Calculations on Co3KO12Ru4 (space group Im-3) (double counting: fixed, kelvin: 600) with r²SCAN+DMFT at 600 K with a fixed double counting yield a magnetic-ion character at the poorer band edge in DMFT, set to 0 if gapless or if a wide band determines the gap of 0.00 %.
Calculations on CuTi5 (space group Fd-3m) with DFT (LDA) yield a mass per unit volume of 5.45 g/cm^3, a ΔE vs. competing phases of 150 meV per atom and a D(EF) of 1.71 per eV per atom.
Calculations on GeRuSiO6 (space group P21) with DFT (r2SCAN) yield a largest local moment of 0.99 Bohr magnetons and a magnetisation μ0M of 0.00 T.
Calculations on O3TiV (space group R3c) with r²SCAN+U yield a bulk modulus B0 of 195 GPa.
With DFT (r2SCAN), we obtain for the (10-2) O3PRb surface (space group P1) a surface energy σ of 0.3 J m-2.
With DFT (r2SCAN), we obtain for Cu2NbO3 (space group P6/mmm) a mass per unit volume of 5.57 g/cm^3, a ΔE vs. competing phases of 231 meV per atom, a cohesion energy of 5.37 eV atom⁻¹ and a D(EF) of 0.29 per eV per atom.
Calculations on Hg2Mn3O8 (space group C2/m) with derived from a Pourbaix diagram (r²SCAN+U, with tabulated energies of ions and oxides) yield a maximum Pourbaix decomposition energy per Mn atom at pH 14 from 0.6 to 1.5 V of 0.89 eV.
With r²SCAN+U, we obtain for Al2Li3MnNbO7 (space group Pca21) a shear modulus μ of 92 GPa and a Young's modulus E of 228 GPa.
With r²SCAN+U, we obtain for Lu2MnO4 (space group P21/c) a heat of formation of -3.3 eV atom⁻¹.
With G₀W₀@r²SCAN, we obtain for RbLi(NO3)2 (space group P21) a smallest direct quasiparticle gap from G0W0 on top of r2SCAN of 7.96 eV and an offset of the smallest direct gap above the band gap in G0W0 starting from r2SCAN of 0.05 eV.
Calculations on CFe2GaTh (space group Cmcm) (double counting: fixed, bands: pbesol, kelvin: 600) with PBEsol+DMFT at 600 K with a fixed double counting, paramagnetic yield a DMFT gap in the paramagnetic phase of 0.0 eV, a ratio of the DMFT effective mass to the band mass of 2.70, a Sommerfeld coefficient γ per formula unit from DMFT of 58.7 mJ/(mol K²), a largest screened local moment along one axis from paramagnetic DMFT of 1.20 Bohr magnetons and a maximum DMFT instantaneous local moment √⟨m_z²⟩ of 2.09 Bohr magnetons.
With DFT (PBEsol), we obtain for Ca2FNb2O6 (space group Fd-3m) a mass per unit volume of 4.62 g/cm^3, a ΔE vs. competing phases of 79 meV per atom and a D(EF) of 0.55 per eV per atom.